Calculated properties

A sheet of Sb2Se3 (Pnma) (2 layers) was studied in PBE+rVV10L, where its IP equals 5.0 eV. Measurements on Sb2Se3 (orthorhombic, Pbnm setting, Pnma) find an ionisation energy of 5.13 eV ((100) face, XPS valence band edge and secondary electron cut-off). Within DFT-PBE, a sheet of MoTe2 is found to have an IP of 4.9 eV. Within DFT-HSE06, a freestanding sheet of TaRhS₄ is found to have an IP of 6.4 eV. A sheet of WSSe (Cm) (1 layer) was studied in rev-vdW-DF2, where its IP equals 5.6 eV. Within PBE+rVV10L, a sheet of ZrSe2 is found to have an IP of 6.3 eV. Within PBE+D3(BJ), the (001) CaCl2-type CaBr₂ surface (4.3 Å thick film) is found to have an IP of 7.3 eV. The (0001) surface of alpha-quartz SiO2 (P3221) (9.1 Å film) was studied in PBE0@PBE, where its IP equals 10.2 eV. When SiO2 (amorphous) is measured, the ionisation energy is 9.4 eV. the (112̄0) rhombohedral Cd₅SSe₂Te₂ surface (R3m) (4.5 Å thick film) was studied in DFT-PBE, where its IP equals 5.6 eV. Within PBE0@PBE, a freestanding sheet of MoSe₂ is found to have an IP of 5.8 eV. Within DFT-PBE, the (100) orthorhombic InGaAlAs₃ surface (Imm2) (8.3 Å thick film) is found to have an IP of 5.0 eV. A freestanding sheet of GeTe was studied in HSE06@PBE, where its IP equals 4.5 eV. The (10-10) surface of wurtzite AlN (P63mc) (16.3 Å film) was studied in HSE06@PBE, where its IP equals 6.5 eV. As measured, AlN (P63mc) has an ionisation energy of 9.5 eV (air-exposed epitaxial film, unchanged after sputter and anneal, synchrotron ARUPS). Within DFT-PBE, the (112̄0) hexagonal PbFCl surface (P6₃/mmc) (4.3 Å thick film) is found to have an IP of 7.0 eV. Within DFT-HSE06, the (010) monoclinic CdV₂O₆ surface (C2/m) (5.4 Å thick film) is found to have an IP of 8.7 eV. Within PBE+D3, a sheet of BiSbSe3 (R3m) (2 layers) (remark: doubtful) is found to have an IP of 5.3 eV. The (11-20) surface of PbCdSeTe (R3m) (4.4 Å film) was studied in DFT-PBE, where its IP equals 5.2 eV. A freestanding sheet of monoclinic Sn₃Ge₅S₄Se₄ (Pm) (2 layers thick) was studied in rev-vdW-DF2 (remark: doubtful), where its IP equals 4.9 eV. The (11-20) surface of A-type Y2O3 (P-3m1) (5.5 Å film) was studied in DFT-PBEsol, where its IP equals 3.9 eV. The (11-20) surface of B2NP (R3m) (7.3 Å film) was studied in optB88-vdW, where its IP equals 5.3 eV. Within PBE0@PBE, the (101̄0) hexagonal Mg₄PBr₅ surface (P6̄2m) (6.8 Å thick film) is found to have an IP of 6.8 eV. the (001) monoclinic BiS₂ surface (C2/m) (4.4 Å thick film) was studied in DFT (LDA), where its IP equals 5.6 eV. Within DFT-PBE, a (110)-cut slab of InP (about 8 Å thick, with arsenic in place of the outermost phosphorus) is found to have an IP of 4.8 eV. Within DFT-PBE, the (11-20) surface of InBPSb (P3m1) (5.9 Å film) is found to have an IP of 4.8 eV. Within PBE+D3, a freestanding sheet of monoclinic SnSSe (C2/m) (1L) is found to have an IP of 6.2 eV. Within DFT-PBE, a freestanding sheet of Mo₂Se₂STe (remark: doubtful) is found to have an IP of 5.0 eV. Within DFT-HSE06, the (110) diamond cubic Si surface (Fd3̄m) (7.7 Å film with H-terminated surfaces) is found to have an IP of 5.2 eV. Within DFT-PBEsol, the (100) orthorhombic ordered Ge₀.₅Si₀.₅O₂ surface (Cmmm) (6.1 Å thick film) is found to have an IP of 8.2 eV. the (112̄0) ferroelectric LiNbO₃ surface (R3c) (7.8 Å thick film) was studied in HSE06@PBE, where its IP equals 8.4 eV. A neutral Se vacancy in a sheet of WSeTe (36 atoms/cell) was studied in DFT-PBEsol (remark: doubtful), where its IP equals 5.4 eV. Within PBE+D3(BJ), a sheet of monoclinic GaTe (C2/m) (2 layers) is found to have an IP of 4.9 eV. In experiments on GaTe (C2/m), the ionisation energy is 4.95 eV. Within DFT-PBEsol, the (112̄0) trigonal Si₂CGe surface (P3m1) (3.4 Å thick film) is found to have an IP of 4.9 eV. Within DFT-PBE, the (11-20) surface of Be3CdS2Te2 (R3m) (3.9 Å film) is found to have an IP of 5.9 eV.